Calculated properties

Crystal	Symmetry	System	observed	Functional	Remark	Result
W$_{2}$MoSe$_{2}$Te$_{4}$	P3m1	neutral W vacancy ($\mathrm{V_{W}}$) (next to 6 Te), supercell size: 36 atoms	-	r²SCAN+rVV10	-	average displacement of first-nearest-neighbor atoms away from the defect site -0.091 Å; maximum change in position of a host atom 0.290 Å
PbCdI4	C2/m	In substituting for Cd, 1 in 6	-	vdW-DF-cx	-	substitutional energy 0.38 eV
CsLiMgS$_{2}$	C2/m	neutral Cs vacancy ($\mathrm{V_{Cs}}$), supercell size: 30 atoms	-	LDA	doubtful: the moment doesn't fit the electron count, so bands are partly filled on this k-mesh	cell spin magnetic moment 0.633 Bohr magnetons; maximum local spin moment 0.051 Bohr magnetons
Fe$_{3}$Ga$_{2}$Ge$_{4}$	Cmcm	-	-	PBEsol	-	electronic density of states near the Fermi level (within about 0.4 eV) 0.486 states/eV per atom; spin polarization near the Fermi level 3.85 %; maximum local spin moment 0.145 Bohr magnetons
Sc$_{2}$WRh$_{9}$	P4/mmm	substitutional Nb impurity at the W site ($\mathrm{Nb_{W}}$), 1 of 4 replaced	-	PBEsol	-	electronic density of states near the Fermi level (within about 0.4 eV) 0.885 states/eV per atom
Pb2CdSSe2	I4mm	neutral Pb interstitial, 30-atom cell	-	r²SCAN	-	maximum change in position of a host atom 0.669 Å
α-titanium(III) chloride	-	-	volume = 24.04 Å³/atom (diffraction)	r²SCAN+D3(BJ)	doubtful: the run may have ended in a false, metastable or unconverged electronic or spin state	volume per atom 22.4 Å³/atom
Au6CuAgSn6	R3	-	-	vdW-DF3-opt1	-	electronic density of states near the Fermi level (within about 0.4 eV) 0.357 states/eV per atom
W$_{4}$Ni$_{3}$	P1	-	-	PBEsol	-	electronic density of states near the Fermi level (within about 0.4 eV) 0.907 states/eV per atom
CdHg$_{2}$Se$_{3}$	Cc	-	-	PBEsol	-	formation energy from the elements -0.34 eV per atom
Co$_{5}$Ag$_{3}$	Imm2	(100) surface plane, 6.6 Å thick	-	r²SCAN	-	net spin moment 1.22 μ_B/atom
K$_{2}$AuI$_{3}$Br$_{2}$	P-1	-	-	mBEEF	doubtful: it includes the strain energy of another functional's geometry	formation energy from the elements -1.08 eV per atom